DFT results

Bi3Br2Ca6Cl [No. 157]; PET-OMAD-S (machine-learned potential); ΔHf: -1.34 eV atom⁻¹
Mn-Fe-Co-Sn compound MnFeCoSn [No. 216]; LDA; D(E) averaged from about 0.2 eV below to about 0.2 eV above EF: 0.871 states/eV per atom; mean Fermi speed: 1.504 10⁵ m/s; spin polarization ratio near the Fermi energy: 67.35 %; maximum spin magnetic moment on a single atom: 2.741 μ_B
tantalum(IV) sulfide, sheet, constrained to the TaSe2 lattice; PW91; D(E) averaged from about 0.2 eV below to about 0.2 eV above EF: 0.873 states/eV per atom
Hf-Ga-Sn compound Hf5GaSn3 [No. 193]; PET-OMat-S (machine-learned potential); cell volume per atom: 20.9 Å3/atom
GeSb2SeTe3, sheet, +2% biaxial strain in its plane; optB88-vdW (remark: without LO-TO splitting); highest optical phonon frequency at Γ: 165 cm-1
B33 NiZr [No. 63]; PBEsol; cell volume per atom: 16.2 Å3/atom [experiment: volume = 16.65 Å³/atom (diffraction)]
ZrC [P63/mmc]; PBE+SOC; D(E) averaged from about 0.2 eV below to about 0.2 eV above EF: 0.096 states/eV per atom
lead ruthenium oxide (PbRuO3) [No. 140]; LAK; D(E) averaged from about 0.2 eV below to about 0.2 eV above EF: 0.327 states/eV per atom; spin polarization ratio near the Fermi energy: -65.37 %; maximum spin magnetic moment on a single atom: 1.362 μ_B